First-principles data

Compound & Symmetry & System & Method & Remark & Result & expt. \\
\hline
KIBr2 & P63/mmc & - & BEEF-vdW & - & mean atomic volume 50 Å^3/atom & - \\
InGa2NAs2 & Imm2 & - & DFT (PBEsol) & - & ΔE_f -0.1 eV per atom & - \\
Zr-Pt-Ga compound ZrPtGa & P63/mmc & +1.5% uniaxial strain along [11-20] & rev-vdW-DF2 & - & mean atomic volume 17 Å^3/atom & - \\
K3SbTe3 & R3m & - & HSE06 hybrid DFT & - & mean atomic volume 41 Å^3/atom & K3SbTe3 (P213): volume 40.09 Å³/atom (diffraction) \\
MgAl2O4 spinel & Fd-3m & - & DFT (PBEsol) & without LO-TO splitting & top zone-centre optical mode 746 cm-1 & highest zone-centre phonon 782 cm⁻¹ (cubic spinel, single crystal, Raman spectroscopy) \\
ordered In0.75Ga0.25S & R3m & - & DFT-LDA & - & m_h* (harmonic average over directions) 0.244 mₑ & - \\
Pt-Cd-Cu compound Pt2CdCu & P4mm & on the lattice of Pt2AuCu & DFT (PBEsol) & - & density of electronic states g(E) within roughly 0.2 eV on either side of the Fermi level 0.485 states/eV per atom; mean carrier speed at the Fermi energy 6.764 10⁵ m/s; free-carrier plasma energy averaged over all directions 6.654 eV; intraband plasma energy for polarisation parallel to the basal plane 7.075 eV; c-axis unscreened plasma energy 5.721 eV; orientation-averaged ρλ product 8.399 10⁻¹⁶ Ω m² & - \\
calcium silver indium selenide CaAgInSe3 & Cm & - & optB86b-vdW & doubtful & m_h* (harmonic average over directions) 0.774 mₑ & - \\
PNO & I212121 & - & HSE06 hybrid DFT & - & calculated minimum direct band gap 7.256 eV & - \\
CaAg2Se2 & I4/mmm & - & PET-OMat-S (machine-learned potential) & - & lowest optical-branch frequency at the BZ center (negative for an imaginary mode) 37.04 cm-1 & - \\
MgAg2SiTe4 & I-4 & - & DFT (PBEsol) & - & elastic modulus C13 40.37 GPa; elastic modulus C33 57.55 GPa; elastic modulus C44 18.74 GPa; VRH Poisson's ratio 0.361; polycrystalline P-wave velocity 3.488 km s⁻¹; v_t (polycrystal) 1.629 km s⁻¹ & - \\
ordered Al2CS0.5Se0.5 & I-4 & +3.6% shear strain between [100] and [001] & HSE06 hybrid DFT & - & calculated minimum direct band gap 2.208 eV & - \\
indium nickel vanadium bromide InNiVBr6 & P312 & - & HSE06 hybrid DFT & not the ground state & calculated E_g 0.0 eV & - \\
BaSr2Sb2 & P-3m1 & - & GLLB-SC & - & m_h* (harmonic average over directions) 0.348 mₑ & - \\
Na2H2Cl3F & Pm & - & r2SCAN meta-GGA & - & electron effective mass 0.47 mₑ & - \\
ordered LiCl0.5Br0.5 & I-42d & - & vdW-DF-cx & - & mean atomic volume 24 Å^3/atom & - \\
ordered Ge0.5Si2.5C & Amm2 & at 3 GPa & DFT (PBEsol) & - & mean atomic volume 15 Å^3/atom & - \\
Li2BaGeSe2S2 & Fmm2 & on the lattice of Li2PbGeSe2S2 & PET-OMAD-S (machine-learned potential) & - & lowest optical-branch frequency at the BZ center (negative for an imaginary mode) 63.43 cm-1 & - \\
Cu2CdSiSeTe3 & Cm & -3% uniaxial strain along [100], other dimensions held & DFT (PBEsol) & - & E_strained − E_unstrained 7.233 meV atom⁻¹; uniaxial stress (tension positive) -3.034 GPa & - \\
ordered Sc0.4Ga0.4Al0.2N & R3m & - & PET-OMat-S (machine-learned potential) & - & mean atomic volume 13 Å^3/atom & - \\
Sc-Co-Ga compound Sc2Co3Ga & R-3m & -1% uniaxial strain along [1-100] & HSE06 hybrid DFT & - & lowest optical-branch frequency at the BZ center (negative for an imaginary mode) 91.67 cm-1 & - \\
HgSn2Se2Te & P3m1 & - & r²SCAN+SOC & doubtful: it includes the strain energy of another functional's geometry & ΔE_f -0.3 eV per atom & - \\
Mg-Y-Au compound MgYAu2 & Fm-3m & - & SCAN & - & density of electronic states g(E) within roughly 0.2 eV on either side of the Fermi level 0.464 states/eV per atom; mean carrier speed at the Fermi energy 8.419 10⁵ m/s & - \\
BaAgSbSe3 & P21/m & - & r2SCAN meta-GGA & - & electron effective mass 0.29 mₑ & - \\